DFT results

DFT-PBEsol gives ordered Ga$_{0.125}$Al$_{0.875}$As (P$\bar{4}$m2) (+3% biaxial strain in the (001) plane, other dimensions held) a computed lowest direct band-gap energy E$_{dir}$ of 1.113 eV.

DFT (LDA) predicts that alpha-PbO2-type tin dioxide has a computed lowest direct band-gap energy E$_{dir}$ of 0.826 eV. Experimentally, SnO2 (Pbcn) has a band gap of 3.74 eV (film, optical transmission).

DFT-HSE06 predicts that indium nitride (InN) (-1.5% uniaxial strain along [0001]) (remark: doubtful: the step to a band edge, which was taken from another method's bands, may not hold here) has a computed lowest direct band-gap energy E$_{dir}$ of 0.430 eV. Measurements on unstrained InN (wurtzite, P63mc) find a band gap of 0.69 eV (0 K).

DFT-PBEsol predicts that zinc oxide (ZnO) has a computed lowest direct band-gap energy E$_{dir}$ of 0.693 eV. In experiments on it, the band gap is 3.44 eV (0 K, direct).

PBE0@PBE gives germanium nitride (Ge$_3$N$_4$) (I$\bar{4}$3d) a computed lowest direct band-gap energy E$_{dir}$ of 4.094 eV.

HSE06@PBE predicts that aluminum oxychloride (AlOCl) (Pmmn) has a computed lowest direct band-gap energy E$_{dir}$ of 7.451 eV.

rSCAN predicts that ordered In$_{0.5}$Al$_{0.25}$Ga$_{0.25}$As (Pm) (+2.25% biaxial strain in the (010) plane, other dimensions held) (remark: doubtful: the gap is so narrow that the bands may be crossed or inverted) has a computed lowest direct band-gap energy E$_{dir}$ of 0.018 eV.

PBE+D4 predicts that InTe (R3m) has a computed lowest direct band-gap energy E$_{dir}$ of 0.249 eV. In experiments on InTe (I4/mcm), the band gap is 0.22 eV (polycrystal, optical absorption).

DFT-PBEsol predicts that Ba2CaHf3O9 (P4/mmm) has a computed lowest direct band-gap energy E$_{dir}$ of 3.756 eV.

PBE0@PBE predicts that LaYHf$_2$O$_7$ (Imma) has a computed lowest direct band-gap energy E$_{dir}$ of 6.239 eV.

optB88-vdW gives Pb3S2Se (P-3m1) a computed lowest direct band-gap energy E$_{dir}$ of 0.456 eV.

DFT-HSE06 predicts that MgSe$_2$ (P6$_3$/mmc) has a computed lowest direct band-gap energy E$_{dir}$ of 0.856 eV.

DFT-PBEsol gives an atomically thin sheet of tungsten ditelluride (WTe$_2$) a computed lowest direct band-gap energy E$_{dir}$ of 1.204 eV.

HSE06@PBE predicts that ordered InSe$_{0.25}$S$_{0.75}$ (P1) (-0.75% biaxial strain in the (001) plane) has a computed lowest direct band-gap energy E$_{dir}$ of 2.236 eV.

DFT (LDA) gives hafnium germanate (HfGeO$_4$) (Cmmm) (+2% biaxial strain in the (001) plane) a computed lowest direct band-gap energy E$_{dir}$ of 1.567 eV.

DFT-HSE06 gives ScPb2SbO6 (Fm-3m) a computed lowest direct band-gap energy E$_{dir}$ of 4.056 eV.

DFT-r2SCAN predicts that AlB$_3$As$_4$ (Imm2) has a computed lowest direct band-gap energy E$_{dir}$ of 0.382 eV.

HSEsol predicts that MgSc$_2$PbO$_6$ (P$\bar{6}$m2) has a computed lowest direct band-gap energy E$_{dir}$ of 1.916 eV.

PBE0 gives ordered PbZr$_{0.5}$Ti$_{0.5}$O$_3$ (P4/mmm) a computed lowest direct band-gap energy E$_{dir}$ of 3.583 eV.

HSE06@PBE predicts that ordered In$_{0.5}$Al$_{0.5}$N (P$\bar{6}$m2) has a computed lowest direct band-gap energy E$_{dir}$ of 2.401 eV. In experiments on In0.5Al0.5N (alloy, wurtzite, P63mc), the optical gap is 2.56 eV (film, sputtered on sapphire, degenerate n-type 10^20-10^21 cm-3, Burstein-Moss shifted).

mBJ predicts that MgCd$_2$Zn$_3$Se$_6$ (P31m) has a computed lowest direct band-gap energy E$_{dir}$ of 2.659 eV.

DFT-HSE06 predicts that Mo4SSeTe6 (P3m1) (-0.8% biaxial strain in the (0001) plane) has a computed lowest direct band-gap energy E$_{dir}$ of 0.697 eV.

DFT-r2SCAN predicts that ordered Ta$_{0.5}$Nb$_{0.5}$SbO$_5$ (Pm) has a computed lowest direct band-gap energy E$_{dir}$ of 2.733 eV.

DFT-PBEsol gives In4Ga2PAs5 (P3m1) (at 4.5 GPa) (remark: doubtful: the gap is so narrow that the bands may be crossed or inverted) a computed lowest direct band-gap energy E$_{dir}$ of 0.067 eV.